CdTiO3 [Pnma] by evGW0@r2SCAN -> calculated Eg (direct) 3.845 eV; vs experiment: band gap = 2.8 eV (powder, diffuse reflectance)
Bi2O3 [P-42_1c, No. 114], (001)-plane biaxial strain: -0.5% by HSE06 -> calculated VBM–CBM gap 2.6 eV; vs experiment: unstrained Bi2O3 (β, tetragonal, P-421c): band gap = 2.58 eV
MgPt4PdSb [P4/mmm, No. 123], (001)-plane biaxial strain: -1.5% by HSE06 -> calculated VBM–CBM gap 0.0 eV
TiTa7 [P4/mmm, No. 123], uniaxially strained by -1% along [001] by r²SCAN -> DOS near EF (about ±0.2 eV) 1.433 states/eV per atom, ΔE vs. the undeformed cell 0.811 meV/atom, axial stress under uniaxial loading (tensile positive) -1.343 GPa
YLuH2O2S2 [Pm] by HSE06 -> calculated VBM–CBM gap 3.7 eV
CuN3 [I4_1/amd, No. 141], under an applied pressure of 4 GPa by r2SCAN-L -> calculated Eg (direct) 0.914 eV; vs experiment: CuN3 (I41/a) at ambient pressure: band gap = 4.17 eV
Ta5Al [Cmmm, No. 65], ε = +2.25% along [010], all other strain components zero by r2SCAN-L -> DOS near EF (about ±0.2 eV) 1.014 states/eV per atom
ZrPt2In5 [I4/mmm, No. 139] by PET-OMat-S (machine-learned potential) -> bulk modulus 85 GPa